Within DFT-HSE06, Fe3Rh2PdNi6 in Pmm2 is found to have a mean density of states in a window of roughly ±0.4 eV centred on E_F of 0.258 states/eV per atom, a spin polarisation near the Fermi level of -17.66 % and a max. atomic spin moment m_s of 3.599 μ_B.

Within PET-OMAD-S (machine-learned potential), monoclinic CdI3 in #5 is found to have a cell volume per atom of 43 Å³/atom.

tetragonal TiPt8 in #139 (-1% uniaxial strain along [001]) was studied in DFT-r2SCAN, where its a equals 8.394 Å, its c lattice constant equals 3.876 Å, its ρ_calc equals 19.56 g/cc, its mean NN distance equals 2.733 Å, its minimum first-shell distance around Ti equals 2.728 Å and its largest Ti–ligand distance in the first coordination shell equals 2.765 Å. Experimentally, unstrained TiPt8 (I4/mmm) has a = 8.312, c = 3.897 Å (diffraction).

CuSbF6 in R-3 was studied in SevenNet-l3i5 (machine-learned potential) (remark: doubtful: it includes the strain energy of another functional's geometry), where its formation enthalpy equals -2.0 eV per atom.

Within DFT-r2SCAN, tetragonal Hf3VFe4 in #123 (remark: doubtful) is found to have a calculated band gap of 0.0 eV.

Within PET-OMAD-S (machine-learned potential), tetragonal Sc4ZrAg5 in #123 is found to have a cell volume per atom of 19 Å³/atom.

Within AM05, AlB2-type chromium diboride (+2% biaxial strain in the (0001) plane) is found to have a mean density of states in a window of roughly ±0.2 eV centred on E_F of 0.830 states/eV per atom, an average electron speed at the Fermi level of 2.822 10⁵ m/s, a spin polarisation near the Fermi level of 27.33 %, a max. atomic spin moment m_s of 0.212 μ_B, a strain energy of 10.53 meV per atom and an average in-plane stress (tensile positive) of 11.91 GPa. Experimentally, unstrained CrB2 (hexagonal C32 (AlB2-type), P6/mmm) has an ordered moment of 0.5 μB (single crystal, for Cr, neutron scattering).

tetragonal Hf3Te2 in #139 (+1.5% uniaxial strain along [100]) was studied in r2SCAN+D3(BJ), where its calculated band gap equals 0.0 eV.

Within revTPSS, monoclinic CaCu2Sn2 in #12 is found to have a mean density of states in a window of roughly ±0.2 eV centred on E_F of 0.364 states/eV per atom.

tetragonal GaMnRh2 in #123 was studied in DFT-PBEsol, where its cell volume per atom equals 13 Å³/atom.

Within rMS-RPBEl, tetragonal La2Pd4Al3Si in #115 (+0.8% biaxial strain in the (100) plane) (remark: doubtful) is found to have a mean density of states in a window of roughly ±0.2 eV centred on E_F of 0.622 states/eV per atom.

Cs2AgBiBr6 in Fm-3m (at 4.5 GPa) was studied in PET-MAD-S 1.6 (machine-learned potential), where its cell volume per atom equals 32 Å³/atom.

Within DFT-PBEsol, Ca2LaYCu2Se6 in Pm (remark: doubtful) is found to have a hole eff. mass (directional harmonic avg.) of 0.897 m0.

Within DFT-r2SCAN, orthorhombic RhAuCu4 in #47 is found to have an a of 2.763 Å, a b-axis lattice constant of 3.390 Å, a c lattice constant of 8.325 Å, a ρ_calc of 11.80 g/cc, a mean NN distance of 2.558 Å and a minimum first-shell distance around Au of 2.670 Å.

monoclinic In2Zr2Se3S3 in #6 was studied in DFT (LDA), where its mean density of states in a window of roughly ±0.2 eV centred on E_F equals 0.556 states/eV per atom.

trigonal TiSeO in #144 was studied in DFT-PBEsol, where its elastic constant C13 equals 8.09 GPa, its elastic constant C33 equals 35.69 GPa, its elastic constant C44 equals 6.98 GPa, its VRH Poisson's ratio equals 0.333, its v_L (polycrystal) equals 2.610 km s⁻¹ and its shear sound speed (polycrystalline) equals 1.308 km s⁻¹.

AlSiO3 in P-31m (+0.5% biaxial strain in the (0001) plane) was studied in DFT-HSE06, where its calculated direct gap E_g,dir equals 7.100 eV, its hole eff. mass (directional harmonic avg.) equals 0.792 m0, its strain energy equals 0.645 meV per atom and its average in-plane stress (tensile positive) equals 2.183 GPa.

orthorhombic WCu6Al5 in #65 was studied in DFT-PBEsol, where its lowest optical phonon frequency at Γ (imaginary shown as negative) equals 62.39 1/cm.

Within DFT (LDA), hexagonal Co4InNi in #187 (remark: without LO-TO splitting) is found to have an ω_max(Γ) of 324 1/cm.

monoclinic LaYFe2CSi2 in #8 (-2.4% uniaxial strain along [010]) was studied in SevenNet-0 (machine-learned potential), where its cell volume per atom equals 17 Å³/atom.

Within DFT-r2SCAN, monoclinic Ti4CoAl3 in #8 (+1% biaxial strain in the (001) plane) is found to have a largest Al–ligand distance in the first coordination shell of 3.201 Å and a strain perpendicular to the (001) plane of -0.989 %.

Within PBEsol+D3(BJ), monoclinic Li2CdGeS3Se in #8 (remark: doubtful) is found to have a hole eff. mass (directional harmonic avg.) of 1.429 m0.

Within HISS, monoclinic C6H21AlN3P in #9 is found to have a calculated band gap of 6.4 eV.

orthorhombic Fe2Pt3Al in #65 (spins ferromagnetic) was studied in DFT-PBEsol, where its mean density of states in a window of roughly ±0.4 eV centred on E_F equals 0.709 states/eV per atom, its spin polarisation near the Fermi level equals -53.30 % and its max. atomic spin moment m_s equals 2.913 μ_B.

Within DFT-r2SCAN, trigonal BaErP2O8 in #164 is found to have a formation enthalpy of -3.0 eV per atom.

Within r2SCAN+rVV10, tetragonal TiMnIrRu in #131 is found to have a magnetic moment per atom of 1.0 μB per atom.

InLaAu2Zn2 in C2/m was studied in DFT-r2SCAN, where its formation enthalpy equals -0.5 eV per atom.

Within DFT-r2SCAN, MgNi5Sn in P4/mmm is found to have a ρ_calc of 7.770 g/cc, a mean NN distance of 2.513 Å, an a of 3.536 Å, a c lattice constant of 7.461 Å and an average distance from the Ni site to its first coordination shell of 2.537 Å.

Within DFT-r2SCAN, rhombohedral Ti2Mo2C3 in #166 (on the lattice of Zr2Mo2C3) is found to have a mean NN distance of 2.170 Å and an avg. NN distance at the Ti site (3 neighbors) of 2.116 Å.

Within DFT-PBEsol, tetragonal AgAuZnSiS4 in #82 (remark: without LO-TO splitting) is found to have an ω_max(Γ) of 492 1/cm.

rhombohedral LiLa2FeO6 in #148 (-3% biaxial strain in the (11-20) plane, other dimensions held) was studied in DFT-r2SCAN (remark: not the ground state), where its max. atomic spin moment m_s equals 2.398 μ_B, its strain energy equals 22.66 meV per atom and its average in-plane stress (tensile positive) equals -11.78 GPa.

Within PBEsol+DMFT, rhombohedral ZnMn2TiO6 in #146 (-0.75% biaxial strain in the (0001) plane) is found to have a calculated band gap of 2.6 eV.